First-principles data

compound	symmetry	measured	method	result
Mn2PtS6	C2/m, No. 12	-	r²SCAN+rVV10 shifted to the HSE06 gap	long-wavelength refractive index 3.64; optical dielectric constant 13.3; refractive index at 589 nm 4.17; optical anisotropy Δn in the long-wavelength limit 0.767; birefringence at a wavelength of 589 nm 1.486; lowest photon energy with direct absorption coefficient α_dir ≥ 1 μm⁻¹ 1.41 eV
K2U3O8(IO3)4	P-1, No. 2	-	r²SCAN shifted to the HSE06 gap + spin-orbit coupling	long-wavelength refractive index 1.90; optical dielectric constant 3.62; refractive index at 589 nm 1.95; optical anisotropy Δn in the long-wavelength limit 0.139; birefringence at a wavelength of 589 nm 0.152; Abbe number V_d 26
YCr(PO4)2	P-3m1, No. 164	-	r²SCAN+U shifted to the HSE06 gap	long-wavelength refractive index 1.76; optical dielectric constant 3.11; refractive index at 589 nm 1.79; optical anisotropy Δn in the long-wavelength limit 0.041; birefringence at a wavelength of 589 nm 0.042; Abbe number V_d 47
Tl4Mg3MnF12	Im-3m, No. 229	-	r²SCAN+U shifted to the HSE06 gap	long-wavelength refractive index 1.76; optical dielectric constant 3.08; refractive index at 589 nm 1.78; Abbe number V_d 38; lowest photon energy with direct absorption coefficient α_dir ≥ 1 μm⁻¹ 5.50 eV; calculated offset of the absorption onset above the band gap 0.56 eV
CaCrTi(PO4)3	R3c, No. 161	-	r²SCAN+U shifted to the HSE06 gap	long-wavelength refractive index 1.76; optical dielectric constant 3.09; refractive index at 589 nm 1.79; optical anisotropy Δn in the long-wavelength limit 0.036; birefringence at a wavelength of 589 nm 0.038; Abbe number V_d 29
TlFeCl4	P21/m	-	r²SCAN+U+rVV10 shifted to the HSE06 gap	long-wavelength refractive index 1.89; optical dielectric constant 3.56; refractive index at 589 nm 1.98; optical anisotropy Δn in the long-wavelength limit 0.056; birefringence at a wavelength of 589 nm 0.068; Abbe number V_d 11
CaMg14ZnO16	Pmmm	-	r²SCAN shifted to the HSE06 gap	long-wavelength refractive index 1.72; optical dielectric constant 2.97; refractive index at 589 nm 1.74; optical anisotropy Δn in the long-wavelength limit 0.008; birefringence at a wavelength of 589 nm 0.009; Abbe number V_d 61
Cs2Ag2TiSe4	C222	-	r²SCAN+rVV10 shifted to the HSE06 gap	long-wavelength refractive index 2.33; optical dielectric constant 5.42; refractive index at 589 nm 2.53; optical anisotropy Δn in the long-wavelength limit 0.062; birefringence at a wavelength of 589 nm 0.081; lowest photon energy with direct absorption coefficient α_dir ≥ 1 μm⁻¹ 2.71 eV
RbZn2P3O10	C2/c, No. 15	-	r²SCAN shifted to the HSE06 gap	long-wavelength refractive index 1.53; optical dielectric constant 2.34; refractive index at 589 nm 1.54; optical anisotropy Δn in the long-wavelength limit 0.021; birefringence at a wavelength of 589 nm 0.021; Abbe number V_d 77
Gd2H2ICl3	P3m1, No. 156	-	r²SCAN+rVV10 shifted to the HSE06 gap	long-wavelength refractive index 2.01; optical dielectric constant 4.06; refractive index at 589 nm 2.06; optical anisotropy Δn in the long-wavelength limit 0.086; birefringence at a wavelength of 589 nm 0.097; Abbe number V_d 31
Cr3O8	C2/m, No. 12	-	r²SCAN+U+rVV10 shifted to the HSE06 gap	long-wavelength refractive index 2.53; optical dielectric constant 6.39; refractive index at 589 nm 2.95; optical anisotropy Δn in the long-wavelength limit 0.326; birefringence at a wavelength of 589 nm 0.713; lowest photon energy with direct absorption coefficient α_dir ≥ 1 μm⁻¹ 2.07 eV
RbCoF3	Pm-3m	refractive index 1.511 (at 589 nm), electronic permittivity 2.18 (infrared reflectivity fit)	r²SCAN+U shifted to the HSE06 gap	long-wavelength refractive index 1.54; optical dielectric constant 2.37; refractive index at 589 nm 1.55; Abbe number V_d 76; lowest photon energy with direct absorption coefficient α_dir ≥ 1 μm⁻¹ 6.24 eV; calculated offset of the absorption onset above the band gap 1.13 eV